Calculated properties

* TiPtSi2 in Pmn21: DFT (PBE) volume 14.6 Å³ per atom
* KFeSe2 in C2/c, -1.5% biaxial strain in the (001) plane: DFT (PBEsol) volume 25.0 Å³ per atom
* Cu2AuCl3 in P-3m1: r2SCAN meta-GGA volume 17.9 Å³ per atom
* MgSn2CdS4 in Cmmm, P = 8 GPa: DFT (PBE) volume 20.0 Å³ per atom
* nickel(II) iodide in R-3m, P = 3 GPa: DFT-LDA (remark: doubtful) volume 23.5 Å³ per atom
* KLaZr2Se6 in P4/mmm, P = 1.5 GPa: r2SCAN meta-GGA volume 27.8 Å³ per atom
* GaBSb2 in P-4m2: DFT (PBEsol) volume 22.9 Å³ per atom
* niobium phosphide in P-6m2: r2SCAN meta-GGA volume 16.0 Å³ per atom
* TaNb4N5 in Amm2, -1.6% biaxial strain in the (001) plane: PET-MAD-S 1.6 (machine-learned potential) volume 10.6 Å³ per atom
* brookite (titania): PET-OMat-S (machine-learned potential) volume 11.0 Å³ per atom; vs observed: volume = 10.72 Å³/atom (diffraction)
* B1 sodium fluoride, P = 4 GPa: rSCAN volume 11.4 Å³ per atom; vs observed: NaF (Fm-3m) at ambient pressure: volume = 12.49 Å³/atom (341 K, diffraction)
* rock salt niobium monocarbide: DFT (PBEsol) volume 11.0 Å³ per atom; vs observed: volume = 11.16 Å³/atom (diffraction)
* Co3Sn2Se2 in R-3m: SevenNet-0 (machine-learned potential) volume 16.9 Å³ per atom
* TaNbN2 in P-3m1, P-3m1 ordering, 25% unlike pairs: DFT (PBE) volume 10.7 Å³ per atom
* Tl2Y2S3O in Pm, biaxially strained by -1% in the (001) plane: PET-MAD-S 1.6 (machine-learned potential) volume 24.4 Å³ per atom
* C15 TiCo2 in Fd-3m, -1.5% uniaxial strain along [001]: DFT (PBEsol) volume 11.7 Å³ per atom; vs observed: unstrained TiCo2 (Fd-3m): volume = 12.55 Å³/atom (diffraction)
* Sn3Sb4 in P63/m, P = 1.5 GPa: r2SCAN+rVV10 (remark: doubtful: the cell's symmetry or starting geometry may have kept it from a lower structure) volume 28.0 Å³ per atom
* NaMgBO3 in C2/c: r2SCAN meta-GGA volume 9.9 Å³ per atom; vs observed: volume = 10.02 Å³/atom (295 K, diffraction)
* ScCu3In2O6 in C2/m, +1.2% biaxial strain in the (001) plane: MACE-MPA-0 (machine-learned potential) volume 14.2 Å³ per atom
* Mg5Zn3S8 in R3m: DFT (PBE) volume 17.6 Å³ per atom
* Co3Ni2Si10 in Immm, biaxially strained by -1% in the (100) plane: SevenNet-l3i5 (machine-learned potential) volume 12.8 Å³ per atom
* YAl2BN4 in Pm: SevenNet-0 (machine-learned potential) volume 12.3 Å³ per atom
* B5P2As2Sb in Imm2: DFT-LDA volume 13.2 Å³ per atom
* CuPt-type InAlP2: PBE+D3(BJ) volume 22.9 Å³ per atom
* Mn3AlC in Pm-3m, ISPIN = 1: DFT (PBE) volume 10.8 Å³ per atom
* Ba2TiSnO6 in P4/mmm: r2SCAN meta-GGA volume 13.4 Å³ per atom
* open-framework silicon (Si24): DFT-LDA volume 21.5 Å³ per atom; vs observed: Si (Fd-3m): volume = 20.02 Å³/atom (298 K, diffraction)
* BiTe in Fm-3m, +1% biaxial strain in the (110) plane: DFT (PBE) volume 34.6 Å³ per atom; vs observed: unstrained BiTe (Fm-3m): volume = 33.85 Å³/atom (diffraction)
* ScNbSi2 in Amm2: PET-OMat-S (machine-learned potential) volume 17.0 Å³ per atom
* AuAlO2 in P4/mmm: PBE+D3(BJ) volume 12.6 Å³ per atom
* GeSi7 in P-43m: optB88-vdW volume 20.8 Å³ per atom
* Cd5S2SeTe2 in R3m, -2.25% axial strain in the [0001] direction: DFT-LDA volume 28.0 Å³ per atom